crystal  space group  system  observed  theory  remark  result
Bi1 Fe1 O3  R3m  at a pressure of 12 GPa  Bi1 Fe1 O3 (R3c): ordered moment 3.9 μB (for Fe, give or take 0.2, including the spin that spreads onto neighbouring oxygen, at 5 K, by inelastic neutron scattering, on a single crystal)  PBEsol  -  DOS within ~0.2 eV of E_F 0.550 states/eV per atom; spin polarisation near the Fermi level -68.97 %; maximum atom-resolved spin moment 2.330 Bohr magnetons
Hf1 N2 W1  P-3m1  -  -  AM05  -  DOS within ~0.2 eV of E_F 0.224 states/eV per atom
Cu1 Pd1 Sn2  Pnnm  -  -  WC  -  DOS within ~0.2 eV of E_F 0.354 states/eV per atom
ordered Ta0.5Nb0.5As0.5P0.5  Imm2  -  -  PW91  -  DOS within ~0.2 eV of E_F 0.153 states/eV per atom; avg. Fermi velocity v_F 3.294 10⁵ m/s
Ga4 N3 P1  P3m1  fixed Al4N3P cell  -  r²SCAN  -  DOS within ~0.2 eV of E_F 0.042 states/eV per atom
GaSe  Fm-3m  -  -  LDA  -  DOS within ~0.2 eV of E_F 0.377 states/eV per atom; avg. Fermi velocity v_F 10.74 10⁵ m/s; total energy with respect to the P-6m2 structure 153.1 meV/atom
Mo1 Re1 S2 Se2  Cm  -  -  PBE+D3(BJ)  -  DOS within ~0.2 eV of E_F 0.420 states/eV per atom
PbMoCSn  P3m1  -  -  PBE  -  DOS within ~0.2 eV of E_F 0.677 states/eV per atom; avg. Fermi velocity v_F 4.452 10⁵ m/s
Th2 Zn1  I4/mcm  -  -  BLYP  -  DOS within ~0.2 eV of E_F 1.185 states/eV per atom
Hg4 Pt1  Im-3m  -  -  RPBE  -  DOS within ~0.2 eV of E_F 0.182 states/eV per atom
Si4GeC3  P-43m  -  -  revTPSS  doubtful  DOS within ~0.2 eV of E_F 0.124 states/eV per atom
PtIn2  Fm-3m  -  -  PBEsol  -  DOS within ~0.2 eV of E_F 0.373 states/eV per atom; avg. Fermi velocity v_F 11.54 10⁵ m/s